| Formula | Space group | System | Method | Remark | Result | experiment |
|---|---|---|---|---|---|---|
| rhombohedral NbLiO₃ | R3c | - | mBEEF | - | formation energy from the elements -2.85 eV per atom | formation enthalpy -1338 kJ/mol, or -2.774 eV/atom |
| In₆Au₄Ba | P-6m2 | Ag at the In position (Ag_In) (11-fold site), substituted fraction x = 1/18 | PBEsol | - | density of states N(E) averaged over approximately EF ± 0.4 eV 0.355 states/eV per atom | - |
| CuMg₅O₆ | C2/m | Fe at the Cu position (Fe_Cu), substituted fraction x = 1/4 | r2SCAN | - | cell spin magnetic moment 7 μB; maximum local spin moment 3.939 μB | - |
| Cs3GeF7 | P4/mbm | Ga substituting for Ge, 1 in 4 | r2SCAN+D3(BJ) | - | cell spin magnetic moment 0.995 μB; maximum local spin moment 0.212 μB | - |
| SrAuBi | F-43m | - | HSE06 | - | atomic volume 30.2 A^3/atom | SrAuBi (P63/mmc): volume 28.80 Å³/atom (diffraction) |
| Ba2OsInO6 | Fm-3m | Rb substituting for Ba, 1 in 6 | GAM | not the ground state | cell spin magnetic moment 7.999 μB; maximum local spin moment 1.835 μB | - |
| CoAuF₆ | - | 2D sheet | BEEF-vdW | - | ionisation energy 8.56 eV | - |
| NiIrSi₄ | R-3m | Ge at the Si position (Ge_Si) (4-fold site), substituted fraction x = 1/16 | rev-vdW-DF2 | - | density of states N(E) averaged over approximately EF ± 0.4 eV 0.263 states/eV per atom | - |
| Ti3InN | Pm-3m | - | HSE06+SOC | - | theoretical HOMO-LUMO energy gap ΔEHL 0.000 eV | - |
| ordered HMg₀.₅Hg₀.₅OF | Pm | - | PBEsol | doubtful: the cell and its end members may not have kept one structure | mixing energy relative to HMgOF and HHgOF in the Pmn21 structure 12.07 meV per atom | - |
| AgBC₄N₄ | P-43m | Ga at the N position (Ga_N), substituted fraction x = 1/16 | PBEsol+D3(BJ) | doubtful: it includes the strain energy of another functional's geometry | substitution energy E_sub 4.35 eV | - |
| Co3Zn | R-3m | (11-20) surface, 6.3 Å film | HSE06 | - | density of states N(E) averaged over approximately EF ± 0.2 eV 0.182 states/eV per atom; spin polarization around the Fermi energy 52.25 %; maximum local spin moment 2.207 μB | - |
| InAgBa₄ | P4/mmm | Cd at the Ag position (Cd_Ag), substituted fraction x = 1/4 | r2SCAN | - | lattice constant a 4.230 Å; cell length c 15.71 Å; mean dopant-site bond length (CN = 8) 3.585 Å; relative change in volume per atom 0.904 % | - |
| AlAu₃Pd | C2/m | - | r2SCAN+D3(BJ)-ATM | - | density of states N(E) averaged over approximately EF ± 0.2 eV 0.272 states/eV per atom | - |
| Sr2Fe3O3Se2 | Pbam | Sb substituting for Se, 1 in 8 | MS1 | - | density of states N(E) averaged over approximately EF ± 0.4 eV 0.192 states/eV per atom; spin polarization around the Fermi energy 12.58 %; cell spin magnetic moment 45 μB; maximum local spin moment 3.543 μB | - |
| Cu₅Pt₂Co₂ | Imm2 | - | MACE-MPA-0 (machine-learned potential) | - | shear sound speed (polycrystalline) 2.233 km s⁻¹; elastic Debye temperature θD 319.6 K | - |